## MgZnGe2As4 in I-4
r2SCAN+rVV10 results
density: 4.75 g/cm³
energy above competing phases: 19 meV/atom
cohesive energy: 3.25 eV/atom

## Mg7Zn2Fe21O39N in Cm
r2SCAN meta-GGA results
volume: 11 Å³ per atom

## Zn5O4 in Pc
r2SCAN meta-GGA results
net magnetic moment: 0.0 μB per atom

## Cu3GeO5 in P-1
HSE06 hybrid DFT results
net magnetic moment: 0.0 μB per atom

## ScZr3O3N3 in R-3
HSE06 hybrid DFT results
calculated band gap: 3.5 eV

## MgScGaO4 in P2/c
r2SCAN+U results
net magnetic moment: 0.0 μB per atom

## TiPt5Te2 in I4/mmm
r2SCAN+rVV10 results
volume: 19 Å³ per atom

## AlPO4 in I-4
HSE06 hybrid DFT results
calculated band gap: 7.5 eV
lab value: AlPO4 (phase not stated): optical gap 8.1 eV

## C5N in R-3c
r2SCAN+rVV10 results
formation energy: 0.1 eV per atom

## ScIn3O3 in P4/mmm
r2SCAN meta-GGA results
formation energy: -1.8 eV per atom

## LiInI4 in P2_1/c
r2SCAN+rVV10 results
volume: 38 Å³ per atom
lab value: volume 40.04 Å³/atom (diffraction)

## Mo5O14Cl2 in Cm
r2SCAN meta-GGA results
formation energy: -1.9 eV per atom

## Au2Ga3Al in P4/nmm, (101)-oriented surface
r2SCAN meta-GGA results
surface energy: 0.9 J/m²

## TaMoO in C2
r2SCAN meta-GGA results
density: 11.06 g/cm³
energy above competing phases: 202 meV/atom
cohesive energy: 6.82 eV/atom
states at Fermi level: 0.34 per eV per atom

## FeTh2N4 in I4/mmm, (101)-oriented surface
DFT (PBEsol) results
work function: 4.1 eV

## InVO4 in Cmcm
r2SCAN meta-GGA results
bulk modulus: 87 GPa
lab value: bulk modulus 69 GPa (powder, synchrotron X-ray diffraction in a diamond-anvil cell)

## PtHfTeSe6 in Pm
r2SCAN+rVV10 results
density: 7.16 g/cm³
energy above competing phases: 24 meV/atom
cohesive energy: 4.15 eV/atom

## Ti5NiSb3 in P6_3/mcm
r2SCAN meta-GGA results
remark: the magnetic order is undecided
net magnetic moment: 0.0 μB per atom

## HfMo3O6 in P63/mcm
r2SCAN meta-GGA results
density: 8.26 g/cm³
energy above competing phases: 422 meV/atom
cohesive energy: 6.01 eV/atom
states at Fermi level: 0.36 per eV per atom

## BaCuO2 in Cmcm, transition: Néel
HSE06 fit to orders results
mean-field Néel temperature by the fit to orders in HSE06: 42 K
Curie-Weiss temperature by the fit to orders in HSE06: 39 K

## ZnAl2S4 in Fd-3m
DD-r2SCANH with spin-orbit coupling results
excess of the least direct gap over the band gap by DD-r2SCANH: 0.00 eV

## Zr3Co2Pd2Sn3 in I-4m2, (101)-oriented surface
r2SCAN meta-GGA results
surface energy: 1.7 J/m²

## Li2CoP4O12 in P2/c
HSE06 hybrid DFT results
calculated least direct gap: 5.05 eV
density: 2.48 g/cm³
energy above competing phases: 34 meV/atom

## MnFe3Al8 in P4_2/mnm
DFT (PBEsol) results
shear modulus: 111.7 GPa
Young's modulus: 270 GPa

## Mn2BeAl in F-43m
r2SCAN meta-GGA results
density: 4.87 g/cm³
energy above competing phases: 146 meV/atom
cohesive energy: 3.57 eV/atom
states at Fermi level: 0.50 per eV per atom

## Sc2TiSi in P4/nmm
r2SCAN meta-GGA results
remark: the magnetic order is undecided
largest atomic moment: 0.68 μB
magnetisation: 0.00 T
size of the spin polarisation at Fermi level: 0.00 %
lead of parallel spins over the best other order: -3 meV per magnetic atom

## Cu2NiWS5 in Ibam
HSE06+D3 results
volume: 20 Å³ per atom

## Ba2InTaO6 in Fm-3m
G0W0 with the Bethe-Salpeter equation (from r2SCAN) results
calculated optical gap by G0W0 and the Bethe-Salpeter equation: 5.35 eV
energy of the lowest direct exciton by G0W0 and the Bethe-Salpeter equation: 5.35 eV
calculated binding energy of the exciton that the optical gap counts: 1.08 eV

## SrSnC in P6_3/mmc
r2SCAN meta-GGA results
density: 4.43 g/cm³
energy above competing phases: 235 meV/atom
cohesive energy: 4.52 eV/atom

## YIrO4 in P2_1/c
r2SCAN meta-GGA results
gain of a spin spiral over the lowest collinear order: 0.0 meV per magnetic atom
angle from collinear of the spiral's nearest spins that turn: 0.00 °
twist of the spin spiral: 0 ° per nm

## Ti2GeO5 in Pca2_1
r2SCAN+U results
volume: 12 Å³ per atom

## Zn2Nb2Se5 in Pca2_1
r2SCAN+rVV10 results
largest atomic moment: 0.90 μB
magnetisation: 0.00 T
size of the spin polarisation at Fermi level: 0.00 %
lead of parallel spins over the best other order: -59 meV per magnetic atom